Computed values

We ran PBEsol on the (100) surface of HfO2 (hafnium oxide) (Pca21, orthorhombic) (10.4 Å thick layer) (remark: doubtful: the cells may differ in a second way, such as a distortion that only some of them made, so their differences needn't come from the stated change) and found that its electron affinity χ is 3.00 eV. In the lab, HfO2 (phase not stated) shows an electron affinity of 2.7 eV. When a 2D sheet of Ga3SeS2 (C2/m, monoclinic) (1-layer slab) is calculated with r2SCAN+rVV10, the electron affinity χ is 3.70 eV. We ran PBEsol on the (0001) surface of SnO2 (tin dioxide) (P3221, trigonal) (6.3 Å thick layer) and found that its electron affinity χ is 6.39 eV. Measurements on SnO2 (P42/mnm) find an electron affinity of 4.3 eV. When the (11-20) surface of In2PAs (R3m) (10.6 Å film) is calculated with PBEsol+D3, the electron affinity χ is 4.04 eV. We ran PBEsol on a sheet of HfPtSSe3 (Cm) (4 layers) (remark: doubtful) and found that its electron affinity χ is 4.87 eV. When a (11-20)-oriented MgZnSe2 surface (R3m, rhombohedral) (6.1 Å thick layer) is calculated with WC, the electron affinity χ is 3.54 eV. We ran PBE+D3 on the (100) surface of orthorhombic MgSiN2 (Pna21) (13.2 Å film) and found that its electron affinity χ is 2.28 eV. When a (010)-oriented cryolite-type Na3ScCl6 surface (10.8 Å thick layer) is calculated with r2SCAN, the electron affinity χ is 3.61 eV. When the (0001) surface of sapphire (alumina) (6.6 Å thick layer) is calculated with HSE06@PBE, the electron affinity χ is 1.59 eV. In experiments on Al2O3 (phase not stated), the electron affinity is 1.92 eV. We ran LDA on a 2D sheet of rhombohedral antimony selenide (2-layer) and found that its electron affinity χ is 5.29 eV. Experiment gives Sb2Se3 (Pnma) an electron affinity of 4.15 eV. We ran PBE+D3 on a 2D sheet of Sb2SSeTe (Pm, monoclinic) (3-layer) (remark: doubtful) and found that its electron affinity χ is 4.45 eV. When a (11-20)-oriented GaAlP2 surface (P3m1, trigonal) (9.6 Å thick layer) is calculated with rSCAN, the electron affinity χ is 3.93 eV. We ran PBE on a 2D sheet of Al2SeS and found that its electron affinity χ is 3.94 eV. When a (11-20)-oriented Al5P3As2 surface (R3m, rhombohedral) (7.9 Å thick layer) is calculated with HSE06, the electron affinity χ is 4.06 eV. We ran PBE+D3(BJ) on a 2D sheet of BiSbBr6 (C2, monoclinic) (2-layer) and found that its electron affinity χ is 4.24 eV. We ran HSE06@PBE on a (001)-oriented MgZnO2 surface (I41/amd, tetragonal) (8.6 Å thick layer) and found that its electron affinity χ is 3.02 eV. We ran revPBE on a (110)-oriented NaCl-type calcium telluride surface (20.0 Å thick layer) and found that its electron affinity χ is 2.86 eV. Measurements on CaTe (Fm-3m) find an electron affinity of 3.53 eV (temperature dependence of conductivity and thermionic emission). We ran r2SCAN on the (001) surface of stishovite (silica) (8.0 Å thick layer) and found that its electron affinity χ is 3.66 eV. Measurements on SiO2 (phase not stated) find an electron affinity of 0.9 eV. We ran PBEsol on a neutral Mg-on-Ti antisite defect (Mg_Ti) in a sheet of MgTiO3 (magnesium titanate) (30 atoms/cell) (remark: doubtful) and found that its electron affinity χ is 4.87 eV. We ran r2SCAN on a sheet of ZrAsBr (P3m1) (2 layers) (remark: doubtful) and found that its electron affinity χ is 3.51 eV. We ran HSE06@PBE on a (100)-oriented Ba2CaB2O6 surface (C2/m, monoclinic) (8.4 Å thick layer) and found that its electron affinity χ is 0.96 eV. We ran HSE06@PBE on a (101)-oriented defect stannite zinc indium selenide surface (15.3 Å thick layer) and found that its electron affinity χ is 4.65 eV. We ran HSE06 on a (100)-oriented In3P2Sb surface (Imm2, orthorhombic) (8.6 Å thick layer) and found that its electron affinity χ is 3.55 eV. When a (10-10)-oriented 2H-indium arsenide surface (14.9 Å thick layer) is calculated with PBEsol+D3, the electron affinity χ is 4.28 eV. When InAs (cubic, F-43m) is measured, the electron affinity is 4.9 eV. We ran PBE on a (001)-oriented NaMnF4 surface (P21/c, monoclinic) (5.6 Å thick layer) and found that its electron affinity χ is 4.55 eV. We ran TPSS on a (100) film of ZrO2 (about 10 Å thick) and found that its electron affinity χ is 3.47 eV. We ran PBE on a (110)-oriented chalcopyrite lithium indium telluride surface (11.5 Å thick layer) and found that its electron affinity χ is 3.96 eV. When a 2D sheet of In4Se3S (Pm, monoclinic) (2-layer) is calculated with PBE+D3(BJ) (remark: doubtful), the electron affinity χ is 4.56 eV. We ran rSCAN on the (010) surface of thenardite (sodium sulfate) (4.9 Å thick layer) and found that its electron affinity χ is 1.53 eV. When a 2D sheet of WSeTe (P-3m1, trigonal) (4-layer) is calculated with LDA, the electron affinity χ is 3.71 eV. When the (11-20) surface of CdZnS2 (P3m1) (5.9 Å film) is calculated with r2SCAN, the electron affinity χ is 3.63 eV. We ran PBEsol on Ta substituting for Mo (next to 2 S, 1 Se and 3 Te) in a sheet of Mo4SeS3Te4 (1 in 16) (remark: doubtful) and found that its electron affinity χ is 5.62 eV.